Simulation summary

When the (10-12) surface of trigonal cobalt manganese nitride (CoMn2N3) [P-3m1, #164] is calculated with DFT (r2SCAN), the E_surf is 0.89 J/m2.
We ran hybrid DFT (HSE06) on cubic LiScSn intermetallic [F-43m, #216] and found that its E_form is -0.43 eV atom⁻¹.
When rhombohedral silver gold chloride (AgAuCl2) [R-3m, #166] is calculated with HSEsol, of the electrons alone, at long wavelengths, the double refraction is 0.285 and the index of refraction (n) is 1.951.
When 4H-SiC is calculated with r²SCAN+rVV10, the mean atomic volume is 10.3 Å3/atom. Experimentally, SiC (51-layer polytype, R3m) has a volume of 10.34 Å³/atom (diffraction).
When monoclinic niobium carbide (Nb10C7) [C2/m, #12] is calculated with DFT (r2SCAN), the density ρ is 7.60 g cm⁻³, the energy relative to competing phases is 48 meV/atom, the cohesive energy is 7.53 eV atom⁻¹ and the D(EF) is 0.34 per eV per atom.
We ran DFT (r2SCAN) on UMn2 [Fd-3m] and found that its density ρ is 11.81 g cm⁻³, its energy relative to competing phases is 121 meV/atom, its cohesive energy is 3.93 eV atom⁻¹ and its D(EF) is 1.01 per eV per atom. When it is measured, the density is 12.57 g/cm³ (C15).
When La4MgW8O27 [P-3c1] is calculated with DFT (r2SCAN), the E_form is -2.71 eV atom⁻¹.
We ran the Boltzmann equation for a metal (r²SCAN, scaled by Ziman's formula, with PBEsol's spin-orbit correction) on cubic cobalt palladium telluride (Co2PdTe4) [Fd-3m, #227] and found that its electrical resistivity due to phonon scattering at 77 K in the Ziman approximation, using r2SCAN with any correction for spin-orbit interaction is 10.72 μΩ·cm.
When orthorhombic Co3Mn2VGe2P [Amm2, #38] is calculated with DFT (r2SCAN), the E_form is -0.38 eV atom⁻¹.
When orthorhombic scandium manganese carbide (Sc3MnC4) [Immm, #71] is calculated with DFT (r2SCAN), the bulk modulus B0 is 167 GPa.
We ran DFT (r2SCAN) on tetragonal Zn3Li6Ge3O4N4F4 [I-4, #82] (temperature: 300) and found that its largest principal value of the r2SCAN BTE lattice thermal conductivity tensor at 300 K is 20.61 W/m·K, its directionally averaged lattice thermal conductivity κl at 300 K for a monoisotopic composition (Peierls–Boltzmann equation, r2SCAN) is 16.67 W/m·K, its 4ph scattering rate Γ_4ph normalised by the total rate for heat-carrying modes at 300 K (BTE with r2SCAN force constants) is 5.1 %, its phonon MFP at 50% of cumulative κL at 300 K from the Boltzmann transport equation with r2SCAN is 85.6 nm, its phononic thermal conductivity κph parallel to the crystallographic a axis at 300 K from the BTE at the r2SCAN level is 20.61 W/m·K and its lattice thermal conductivity along the b axis at 300 K (BTE, r2SCAN) is 20.61 W/m·K.
We ran DFT (r2SCAN) on cubic iron nitride (FeN) [F-43m, #216] and found that its calculated Eg is 0.13 eV.
When cubic Mg6TlNaSe2S6 [Fm-3m, #225] is calculated with DFT (r2SCAN), the density ρ is 3.89 g cm⁻³, the energy relative to competing phases is 99 meV/atom and the cohesive energy is 3.59 eV atom⁻¹.
When hexagonal sodium tin phosphide (NaSnP) [P63mc, #186] (temperature: 300) is calculated with Boltzmann equation in r²SCAN+rVV10, the orientation-averaged phonon thermal conductivity at 300 K from r²SCAN Boltzmann transport calculations is 3.92 W/m·K, the minimum over directions of the lattice thermal conductivity (LTC) at 300 K using r²SCAN with a dispersion correction is 1.69 W/m·K, the ratio of the largest to the smallest principal lattice thermal conductivity at 300 K in r2SCAN with van der Waals interactions is 3, the mean relative phonon linewidth at 300 K (dispersion-corrected r2SCAN) is 2.9 % and the fraction of the phonon thermal conductivity carried by interband tunneling at 300 K (r2SCAN BTE) is 1.88 %.
We ran r²SCAN+U on orthorhombic bismuth vanadium tungsten oxide (BiVWO6) [Pna21, #33] and found that its shear modulus of elasticity is 77 GPa and its elastic modulus is 193 GPa.
We ran Boltzmann equation in r²SCAN on trigonal Mg6LuKSe4S4 [P-3m1, #164] (temperature: 300) and found that its orientation-averaged phonon thermal conductivity at 300 K from r²SCAN Boltzmann transport calculations is 7.63 W/m·K, its smallest principal value of the lattice thermal conductivity tensor at 300 K calculated with the r²SCAN functional is 1.78 W/m·K, its lattice thermal conductivity anisotropy κ_max/κ_min at 300 K (r2SCAN) is 5.9, its mean phonon Γ/ω (r2SCAN, 300 K) is 0.9 % and its fraction of the phonon thermal conductivity carried by interband tunneling at 300 K (r2SCAN BTE) is 2.00 %.
When Ru2HfSi [Fm-3m] (temperature: 900, bands: hse06, carriers: holes, doping: 19) is calculated with AMSET without the carriers' screening of phonons (r²SCAN's bands fitted to HSE06's, with spin-orbit coupling), the ratio of POP to total scattering rate for holes in the pristine crystal at T = 900 K is 86 %, the polar optical phonon scattering rate of holes in the pure crystal at 900 K is 49.3 per ps, the AMSET electrical conductivity at 900 K for a hole concentration of 10¹⁹ cm⁻³ is 213 S/cm and the AMSET-predicted Seebeck coefficient α at nh = 10¹⁹ cm⁻³ and T = 900 K is 310 uV/K.
We ran hybrid DFT (HSE06) on MgOsSe4 [Pna21] and found that its calculated smallest direct gap is 0.83 eV.
When AgInTeSe [I212121] (gap: HSE06, wavelength: 248, period: 100, width: 30, height: 150) is calculated with r²SCAN+D4 with the gap of HSE06, with independent particles, the refractive index n of the film at 248 nm is 2.71 and the film extinction coefficient at 248 nm is 1.54.
We ran DFT (r2SCAN) on rhombohedral Y14N9S5 [R-3m, #166] and found that its magnetic moment per atom is 0.00 μB per atom.
When tetragonal beryllium fluoride (BeF2) [P42/nmc, #137] is calculated with hybrid DFT (HSE06), the calculated smallest direct gap is 11.26 eV.
We ran hybrid DFT (HSE06) on tetragonal GeTa8TeO25 [I-4, #82] and found that its magnetic moment per atom is 0.00 μB per atom.
We ran DFT (r2SCAN) on trigonal tantalum niobium nitride (TaNbN2) [P3m1, #156] and found that its magnetic moment per atom is 0.00 μB per atom.
We ran hybrid DFT (HSE06) on monoclinic thallium niobium selenide (TlNbSe3) [P21/c, #14] and found that its calculated Eg is 0.67 eV.
We ran DFT (r2SCAN) on RbK3O [Cmcm] (spin-orbit: if heavy) and found that its minimum over directions of the phonon-limited resistivity ρ at 300 K (r2SCAN, with SOC correction if any) is 42.55 μΩ·cm, its resistivity along the most resistive direction divided by that along the least resistive (r²SCAN, any spin-orbit correction included) is 2.00, its electrical resistivity due to phonon scattering at 77 K in the Ziman approximation, using r2SCAN with any correction for spin-orbit interaction is 12.77 μΩ·cm, its relative increase in electron-phonon resistivity with temperature at 300 K in r²SCAN (spin-orbit correction included, if any) is 0.343 % per K, its electron Drude lifetime τD at T = 300 K from r2SCAN, with spin–orbit correction if any is 26.4 fs and its plasma energy ħω_p calculated with r2SCAN, including any SOC shift is 1.82 eV.
We ran hybrid DFT (HSE06) on tetragonal mercury zinc beryllium selenide (HgZn2BeSe4) [I-42m, #121] and found that its calculated Eg is 2.13 eV.
When rhombohedral sodium platinum phosphide (Na2Pt3P) [R-3m, #166] is calculated with isotropic Eliashberg theory in r²SCAN, the superconducting Tc within the isotropic approximation to Eliashberg theory is 0.4 K.
We ran r²SCAN+U on cubic yttrium gallium chromium oxide (Y3Ga3Cr2O12) [Ia-3d, #230] and found that its exothermicity of the reaction with ice is 0.04 eV per molecule.
When cubic lanthanum scandium oxide (LaSc3O6) [Ia-3, #206] (temperature: 300, mass of: La, mass: 45.0) is calculated with Boltzmann equation in PET-MAD, on a structure that the potential relaxed and DFT didn't, with La's mass set to 45, the MLIP-BTE ⟨κl⟩ at 300 K with one element assigned a different mass is 2.03 W/m·K, the κL along the highest-κL direction with one element's mass modified (BTE, MLIP, 300 K) is 2.03 W/m·K, the lowest directional κL at 300 K from the phonon Boltzmann transport equation using a machine-learning interatomic potential, with one element's mass modified is 2.03 W/m·K, the lattice thermal conductivity anisotropy ratio κ_max/κ_min at 300 K (BTE, machine-learned potential, one element's mass changed) is 1.00, the average κL at 300 K without isotope scattering (MLIP, BTE, one element's mass altered) is 2.03 W/m·K and the mean relative phonon linewidth at 300 K (BTE, machine-learning potential, one element's mass changed) is 6.83 %.
When CsCdZnSnP3 [Ama2] (temperature: 300) is calculated with Boltzmann equation in PET-MAD, on a structure that the potential relaxed and DFT didn't, the orientationally averaged κph at T = 300 K from the BTE with MLIP force constants is 4.11 W/m·K, the highest principal lattice thermal conductivity at 300 K from the Peierls–Boltzmann equation with a machine-learned force field is 4.39 W/m·K, the lattice thermal conductivity along the least conductive direction at 300 K (BTE, machine-learned potential) is 3.61 W/m·K, the anisotropy factor κ_lat(max)/κ_lat(min) at T = 300 K from the BTE with MLIP force constants is 1.21, the isotropic average of κl at 300 K in the absence of isotopic disorder (MLFF-based Boltzmann transport calculation) is 4.15 W/m·K and the mean relative phonon linewidth at 300 K (BTE, machine-learning potential) is 1.86 %.
We ran DFT (r2SCAN) on the (115) surface of Pd2Cu11Zn7 [P4/mmm] and found that its E_surf is 1.35 J/m2.
When hexagonal Ti7Al intermetallic [P-6m2, #187] is calculated with DFT (r2SCAN), the bulk modulus B0 is 119 GPa.